Calculated properties

orthorhombic Ni₃AgCuIn₃ (Pmm2) (at the lattice parameters of Ni₃AgCuAl₃) was studied in TM, where its density of states within about 0.2 eV of the Fermi energy equals 0.425 states/eV per atom.

cubic HfSiO₄ (F4̄3m) (ε = +2.4% along [110], all other strain components zero) was studied in MACE-MPA-0 (machine-learned potential), where its energy relative to the unstrained structure equals 5.778 meV per atom and its uniaxial stress (+ tensile, − compressive) equals 3.291 GPa.

Within DD-r2SCANH, tetragonal Mg₂SeS (P4̄m2) is found to have a calculated lowest direct band-gap energy E_dir of 4.734 eV.

Within r2SCAN+D3(BJ), C20H14N2S6 (P21/c) (at 3 GPa) is found to have an a-axis length of 11.75 angstrom, a b of 4.339 angstrom, a c-axis lattice parameter of 17.37 angstrom, a calculated density of 1.854 g/cm^3, a mean nearest-neighbour distance of 1.235 angstrom and a smallest first-neighbour distance of hydrogen of 1.079 angstrom. Experiment gives C20H14N2S6 (P21/c) a = 11.984, b = 4.793, c = 18.29 Å (single crystal, 271 K, single-crystal X-ray diffraction, on the paper's own axes).

orthorhombic Ta₆W₅Nb (Immm) (-1.5% equibiaxial strain in (001), other strain components zero) was studied in r2SCAN+SOC, where its density of states within about 0.4 eV of the Fermi energy equals 0.820 states/eV per atom.

Ti3Pt4Bi4 (I-42m) (+1% biaxial strain in the (100) plane) was studied in GW (G₀W₀@HSE06), where its calculated lowest direct band-gap energy E_dir equals 1.344 eV.

Within r2SCAN, Cd3In2Al (Cmmm) is found to have an a-axis length of 5.238 angstrom, a b of 17.55 angstrom, a c-axis lattice parameter of 3.045 angstrom, a calculated density of 7.049 g/cm^3, a mean nearest-neighbour distance of 2.957 angstrom and a smallest first-neighbour distance of indium of 3.045 angstrom.

tetragonal Ba₂ZnF₆ (I4/mmm) ((110) biaxial strain, ε = -1%) was studied in PBEsol, where its atomic volume equals 14.7 Å3/atom.

Within PBEsol, CaCu5-type YCo₅ (uniaxial strain ε = +1% along [112̄0]) is found to have an atomic volume of 13.2 Å3/atom. In experiments on unstrained YCo5 (P6/mmm), the volume is 14.02 Å³/atom (diffraction).

orthorhombic Cu₃Ta₁₃ (Amm2) (at the lattice parameters of Cu₃Mo₁₃) was studied in TM, where its density of states within about 0.4 eV of the Fermi energy equals 0.779 states/eV per atom.

Within PBEsol, pyrochlore In₂Ge₂O₇ ((111) biaxial strain, ε = +0.75%) (remark: doubtful) is found to have a harmonic mean of the directional hole effective masses of 1.827 m_0.

rhombohedral NbTiCSi (R3m) was studied in r2SCAN, where its atomic volume equals 13.6 Å3/atom.

Within HSE06, hexagonal UAgSi (P6₃/mmc) is found to have a calculated E_g of 0.00 eV.

Within SevenNet-0 (machine-learned potential), cubic NaAu₃TiTe₄ (P4̄3m) is found to have an atomic volume of 32.0 Å3/atom.

Within PBEsol, monoclinic LiFeBr₂I₂ (C2) (+1.5% equibiaxial strain in (001), other strain components zero) is found to have a net magnetic moment μ of 0.00 μB per atom.

Within LDA, monoclinic FeMnO₃ (P2₁/m) (12 GPa) is found to have a net magnetic moment μ of 1.39 μB per atom.

Within PBEsol, monoclinic LaY₂Co₄Ga₂ (C2/m) (uniaxial strain ε = +1.5% along [001]) is found to have a calculated E_g of 0.00 eV.

Within TASK, akimotoite (MgSiO₃) is found to have a strong optical absorption onset E_onset at 10 μm⁻¹ of 9.533 eV, a reflectance R at λ = 589 nm of 5.426 %, a real refractive index (589 nm) of 1.607, an Im(ñ) at 589 nm of 0.000, a real refractive index (193 nm) of 1.700 and an Im(ñ) at 193 nm of 0.000. As measured, MgSiO3 (clinoenstatite, P21/c) has a refractive index of 1.66 (at 589 nm).

Within HSE06, orthorhombic Mg₂La₃AlO₈ (Amm2) is found to have a calculated lowest direct band-gap energy E_dir of 3.779 eV.

monoclinic K₂HgCl₄ (C2/m) was studied in PBEsol (remark: without LO-TO splitting), where its maximum zone-center phonon frequency (no LO-TO splitting) equals 261 cm^-1.

tetragonal NpGa₃ (P4/mmm) (uniaxial strain ε = +0.75% along [110]) was studied in PBEsol (remark: not the ground state), where its net magnetic moment μ equals 0.00 μB per atom.

Within PBEsol, monoclinic Pd₂CoSn₄ (C2/m) ((001) biaxial strain, ε = -3%) is found to have a density of states within about 0.2 eV of the Fermi energy of 0.419 states/eV per atom, an energy relative to the unstrained structure of 15.87 meV per atom and an avg. in-plane stress (+ = tension) of -4.739 GPa.

Within PBEsol, SrHfSb2O8 (P-3m1) (remark: without LO-TO splitting) is found to have a maximum zone-center phonon frequency (no LO-TO splitting) of 926 cm^-1.

Co2CuIn4 (C2/m) (on the lattice of Co2CuAl4) was studied in r2SCAN, where its mean nearest-neighbour distance equals 2.427 angstrom and its average first-shell bond length around the In site equals 2.666 angstrom.

ZnV2O4 (I41/amd) (at 4 GPa) was studied in PBEsol, where its net magnetic moment μ equals 0.00 μB per atom.

Within PET-OMAD-S (machine-learned potential), monoclinic Sr₂SnH₈ (C2/m) is found to have an atomic volume of 14.2 Å3/atom.

Within HSE06, rhombohedral Ga₄Al₂PSb₅ (R3) is found to have a calculated E_g of 0.68 eV.

Within HSE06+D3, triclinic C₆H₆N₄O₂ (P1̄) (2 GPa) is found to have an atomic volume of 8.4 Å3/atom. In experiments on C6H6N4O2 (P-1) at ambient pressure, the volume is 9.31 Å³/atom (153 K, diffraction).

Ta4AlW5 (P4/mmm) (-2.4% biaxial strain in the (100) plane) was studied in PBEsol, where its density of states within about 0.2 eV of the Fermi energy equals 0.669 states/eV per atom, its energy relative to the unstrained structure equals 23.75 meV per atom and its avg. in-plane stress (+ = tension) equals -10.31 GPa.

Within rev-vdW-DF2, triclinic IBr₃ (P1̄) (4 GPa) is found to have an atomic volume of 28.6 Å3/atom.

Within HSE12s, YSc2S3 (P-3m1) is found to have a calculated E_g of 0.00 eV.

Ti2AlN (P63/mmc) (+1.6% uniaxial strain along [0001], other dimensions held) was studied in rSCAN, where its density of states within about 0.2 eV of the Fermi energy equals 0.460 states/eV per atom.